Computed values

The point defect Al_Si (12-fold site) in TiSi2 in C2/c, #15 (1/20 substitution) was studied in PBEsol, where its lattice constant a equals 3.530 Å, its b equals 13.33 Å, its cell length c equals 3.578 Å, its mean dopant–neighbour distance over the 12 closest atoms equals 2.749 Å and its ΔV/V (per-atom volumes) equals 0.508 %.

Within PBE0@PBE, the (11-20) surface of Al4PAs2Sb in P3m1 (6.1 Å film) is found to have an IP of 5.9 eV.

ordered Ge0.3Si0.7 in Imm2, #44 was studied in optB88-vdW, where its modulus of rigidity (Hill average) equals 59.38 GPa and its Young's modulus E in the Hill approximation equals 142.1 GPa.

A neutral Nb vacancy (site 1 of 2) in LaYNb2O8 in C2 (24-atom cell) was studied in PBE, where its net spin magnetisation per cell equals 1 μB and its largest single-site spin moment (m_max) equals 0.393 μB.

Within PBE0@PBE, the (10-10) GaN surface (11.2 Å thick layer) is found to have an IP of 6.9 eV. Experimentally, GaN (P63mc) has an ionisation energy of 7.5 eV (p-type; sum of electron affinity and band gap).

Within PBE+D4, the (11-20) SrMg2Bi2 surface in P-3m1, #164 (4.8 Å thick layer) is found to have an IP of 4.6 eV.

Within PET-OMat-S (machine-learned potential), BaAu2 in P6/mmm is found to have a cell volume per atom of 29 A^3/atom. Experimentally, it has a volume of 27.44 Å³/atom (diffraction).

Within WC, the (001) CoNi4 surface in C2/m, #12 (10.5 Å thick layer) (remark: doubtful: it includes the strain energy of another functional's geometry) is found to have a surface energy of 3.0 J/m².

Within HSE06, a (001) film of SrSi2 (about 8 Å thick, with Ge for the outermost Si) (remark: doubtful: this k-mesh is coarse for a metal) is found to have a work function φ of 3.7 eV.

Within PET-OMAD-S (machine-learned potential), the neutral point defect V_S in Cd3SSeTe in P3m1, #156 (24-atom supercell, referenced to the pure elements) is found to have an energy of formation of 2.6 eV.

The point defect Cl_O (site 1 of 8) in Hf2ZrTiO8 in Pm, #6 (1/16 substitution) was studied in r2SCAN, where its net spin magnetisation per cell equals 1 μB and its largest single-site spin moment (m_max) equals 0.130 μB.

Within PBEsol, the point defect Bi_Mn (site 3 of 3) in Cd2Mn3Te5 in Cm, #8 (1/9 substitution) (remark: not the ground state) is found to have a lattice constant a of 7.744 Å, a b of 4.542 Å, a cell length c of 18.45 Å, a mean dopant–neighbour distance over the 4 closest atoms of 3.072 Å and a ΔV/V (per-atom volumes) of 0.785 %.

Within r2SCAN, a (010) surface slab of CaSb2 (thickness of about 9 Å, with substitution of the outermost Ca by Ba) is found to have a work function φ of 2.9 eV.

Within PBEsol, the (010) surface of FeCoB2 in Pmc21 (3.9 Å film) is found to have a N(E) within ~0.2 eV of EF of 0.930 states/eV per atom, a degree of spin polarisation around EF of -79.76 % and a largest single-site spin moment (m_max) of 2.311 μB.

A free-standing 2D crystal of SbGaSe2Te in Cm, #8 (number of layers: 2) was studied in LDA (remark: doubtful), where its N(E) within ~0.2 eV of EF equals 0.148 states/eV per atom.

A free-standing 2D crystal of NbSe2 in P63/mmc, #194 (number of layers: 2) was studied in PBE+D3(BJ), where its N(E) within ~0.2 eV of EF equals 0.890 states/eV per atom.

VPtNi in Pmmm was studied in PBEsol, where its N(E) within ~0.4 eV of EF equals 0.827 states/eV per atom.

SrMg2N2 in P-3m1, #164 was studied in WC (remark: doubtful: it includes the strain energy of another functional's geometry), where its formation energy per atom equals -0.8 eV/atom.

A (100) film of BaHCl (about 9 Å thick, with Pb for the outermost Ba) was studied in PBE0@PBE, where its calculated minimum vertical band gap equals 3.741 eV.

The (110) surface of MoB4 in Immm (10.1 Å film) was studied in PBEsol, where its surface energy equals 2.3 J/m².

The (100) surface of MgTaNbO6 in P-421m (9.5 Å film) was studied in PBEsol, where its mean NN distance equals 1.911 Å, its slab thickness between the outermost nuclei equals 9.217 Å and its shortest interatomic distance equals 1.790 Å.

Within PBEsol, Cu substituting for Mg in MgPd5P in P4/mmm (1 in 4) is found to have a lattice constant a of 3.884 Å, a cell length c of 6.806 Å, a mean dopant–neighbour distance over the 12 closest atoms of 2.745 Å and a ΔV/V (per-atom volumes) of -0.914 %.

InGa2Al9N12 in P31m, #157 was studied in HSE06@PBE, where its calculated band gap equals 4.0 eV.

Within PBE+D3(BJ), a free-standing 2D crystal of Bi2S3 in R-3m, #166 (number of layers: 2) is found to have a conduction band minimum below the vacuum level of 5.3 eV.

the (11-20) BaAg2S2 surface in P-3m1, #164 (4.3 Å thick layer) was studied in MACE-MPA-0 (machine-learned potential), where its surface energy equals 0.3 J/m².

Within AM05, the (11-20) ordered Ge0.25Si0.75 surface in R3m, #160 (3.9 Å film with H-terminated surfaces) is found to have an IP of 4.9 eV.

Within r2SCAN, a sheet of TiZrNTe2 in R3m (3 layers) is found to have a calculated band gap of 0.0 eV.

The point defect C_N (site 3 of 3) in ordered Hf0.6Ti0.4N in Immm, #71 (x_C = 20%) was studied in PBEsol, where its N(E) within ~0.4 eV of EF equals 0.347 states/eV per atom.

A neutral F vacancy in rutile MgF2 in P42/mnm (under +1.5% of biaxial strain in the (001) plane, 24-atom cell, Mg-rich) was studied in PBE+D3 (remark: doubtful: it includes the strain energy of another functional's geometry), where its energy of formation equals 1.5 eV.

A free-standing 2D crystal of ordered SnS0.5Se1.5 in Cm, #8 (number of layers: 2) was studied in r2SCAN+D3(BJ), where its cleaving energy equals 0.3 J/m².

Within PBEsol, the point defect Au_Cd (next to 1 Se and 3 Te) in ordered CdSe0.5Te0.5 in R3m, #160 (1/14 substitution) is found to have a calculated ε(lowest unoccupied) − ε(highest occupied) of 0.000 eV.

Fe3PtNi8 in Pmmm was studied in PBE, where its N(E) within ~0.4 eV of EF equals 0.810 states/eV per atom, its degree of spin polarisation around EF equals -56.57 % and its largest single-site spin moment (m_max) equals 2.964 μB.